DFT results

Formula, Symmetry, Functional, Result, experiment
UO2Br2·3H2O, "P2_1/c, No. 14", r²SCAN+rVV10 shifted to the HSE06 gap, direct absorption onset at α = 1 μm⁻¹ 3.37 eV; theoretical absorption onset relative to the band gap 0.01 eV; direct absorption onset at α = 10 μm⁻¹ 3.50 eV; absorption coefficient at 589 nm from direct transitions 0.00 per μm; ideal PCE at 0.5 μm absorber thickness (direct transitions only) 1.8 %, -
cubic SnO2, "Pa-3, No. 205", r²SCAN, modulus of rigidity 117 GPa; elastic modulus 301 GPa; Poisson's ratio σ 0.28; calculated density 7.54 g/cm³; bulk modulus B 229 GPa; elastic anisotropy index Aᵁ 0.01, "bulk modulus 307 GPa (powder, diamond-anvil X-ray diffraction); SnO2 (P42/mnm): shear modulus 101 GPa (single crystal, Voigt-Reuss-Hill average of ultrasonic elastic constants), Young's modulus 233 GPa, Poisson's ratio 0.291 (polycrystal, 293 K); SnO2 (cassiterite, P42/mnm): density 7 g/cm³ (synthetic)"
MnAuZn, P-62m, r²SCAN, "abs. cross section per particle volume (small sphere in water, 400–700 nm) 22 μm²/μm³; abs. cross section per particle volume (small sphere in water, 700–1350 nm) 4.2 μm²/μm³", -
Cs3ScAs2, "Ibam, No. 72", r²SCAN+rVV10, volume per atom 39.6 Å³ per atom, -
Cs3RbK4I8, "R-3m, No. 166", r²SCAN+rVV10, energy above hull (E_hull) 23 meV per atom; energy of cohesion 2.87 eV/atom; calculated density 3.54 g/cm³; formation energy with SOC -1.700 eV/atom, -
Y3Al2Si4, C2/m, r²SCAN, Vzz at the Al nucleus 0.22 ×10²¹ V/m²; asymmetry parameter η of the Al EFG tensor 0.96; Al quadrupolar coupling constant CQ (absolute value) 0.766 MHz; position of the highest-frequency peak in the aluminum NQR spectrum 0.204 MHz, -
RbK2InCl4, "P2/m, No. 10", r²SCAN+rVV10, ΔHf -1.94 eV/atom, -
Ba3Mg7Sn4, C2/m, r²SCAN, average Bader charge of Ba 1.14 e; average Bader charge of Mg 1.02 e; average Bader charge of Sn -2.63 e, -
Li6CoFe(CO3)2(PO4)2, Pm, r²SCAN+U shifted to the HSE06 gap, real part of the refractive index for E ∥ b at 589 nm 1.61; index of refraction at 31° to the a-axis for a wavelength of 589 nm 1.67; refractive index at 589 nm at 24° to the c axis 1.70, -
NaAgZnCl4, Imma, r²SCAN, mean atoms-in-molecules (AIM) basin volume for Na 9.0 Å³; mean atoms-in-molecules (AIM) basin volume for Ag 19.6 Å³; mean atoms-in-molecules (AIM) basin volume for Zn 12.9 Å³; mean atoms-in-molecules (AIM) basin volume for Cl 30.1 Å³, -
Y5Sb4S, I4/m, r²SCAN+rVV10, average Bader charge of Y 1.74 e; average Bader charge of Sb -1.79 e; average Bader charge of S -1.57 e, -
BaNbF6, "P-1, No. 2", r²SCAN, Nb quadrupolar coupling constant CQ (absolute value) 78.3 MHz; position of the highest-frequency peak in the niobium NQR spectrum 12.7 MHz, -